Calculated properties

According to r²SCAN, a CdS4Zn3(010) slab (space group Pmn2_1) (13.4 Å film) has a calculated min. direct gap of 2.010 eV. In the lab, Cd0.25Zn0.75S (alloy, P63mc) shows a band gap of 3.2 eV (film, optical absorption).

According to PBEsol, Cl substituting for F (site 1 of 3) in NiBF5 (space group C2/c) (1 in 20) (remark: not the ground state; doubtful) has a calculated largest energy gap near the Fermi level of 2.492 eV.

At the r²SCAN level, Ni substituting for Al in Fe3Al (space group Fm-3m) (1 in 8) shows an energy of substitution of 0.33 eV.

At the r²SCAN level, Mg substituting for Ti (site 2 of 2) in Ti4TaV3C4 (space group R3m) (1 in 8) shows an energy of substitution of 1.82 eV.